Calculated properties

Experimentally, bulk SnS2 (P-3m1) has a smallest direct gap of 2.88 eV (optical measurement).
Task: estimate the HSE12s result for a 2D sheet of stannic sulfide (space group R3̄m) (3 monolayers).
Answer: computed smallest direct gap 2.676 eV

Q: What does r2SCAN give for MgLa2SiO6 (space group R-3)?
A: The lattice constant a is 5.399 Å and the lattice constant c is 13.14 Å.

Q: What does SG4 give for Ca2PbBr6 (space group P-31m)?
A: The mean electron mass is 0.72 m_e.

Task: estimate the r2SCAN result for the (110) facet of Ga₂Si₂O₇ (space group C2/m) (t_film = 14.5 Å).
Answer: computed smallest direct gap 3.992 eV

Task: estimate the r²SCAN+D3(BJ) result for a neutral Nb vacancy (14-fold site) in Ta4Nb3V (space group P4/mmm) (32-atom cell, from the pure elements).
Answer: defect formation energy 3.37 eV

Q: What does r2SCAN give for the neutral point defect v_Au (site 4 of 4) in Au₅Ba₂As₃ (space group P4̄m2) (30-atom supercell)?
A: The mean outward shift of the defect site's first shell of neighbours is -0.306 Å and the largest shift of a host atom is 0.696 Å.

Task: estimate the HSE06 result for the neutral point defect v_Hf in AlFe₄Hf (space group F4̄3m) (24-atom supercell).
Answer: density of states within about 0.4 eV of the Fermi level 0.492 states/eV per atom, spin polarisation near the Fermi level -31.59 %, net spin moment of the cell 38.71 μB and largest spin moment on one atom 2.787 μB

Task: estimate the HSE06 result for the (001) facet of Ti₂GeO₆ (space group P4₂/mnm) (t_film = 4.4 Å).
Answer: surface energy 2.34 J/m2

Q: What does r2SCAN give for the point defect Cd_Ca in WCa₂O₅ (space group C2) (sublattice concentration 1/8)?
A: The computed widest gap near the Fermi level is 3.850 eV and the computed gap between filled and empty levels is 3.850 eV.

Q: What does PBEsol give for the point defect Bi_Cd in cadmium tin diphosphide chalcopyrite (sublattice concentration 1/8)?
A: The substitution energy is 2.00 eV.

Task: estimate the r2SCAN result for In₄Sr₂Ba₃ (space group P3̄m1).
Answer: lattice constant a 5.953 Å, lattice constant c 11.15 Å, density 5.077 g/cm³, mean distance to the nearest neighbour 3.430 Å and shortest distance between two atoms 3.261 Å

Q: What does r²SCAN+rVV10 give for the point defect Mg_Zn (next to 1 Pd and 2 Zn) in Zn₄Pd₂Ba₃ (space group C2/m) (sublattice concentration 1/12) (remark: doubtful: it includes the strain energy of another functional's geometry)?
A: The substitution energy is 0.47 eV.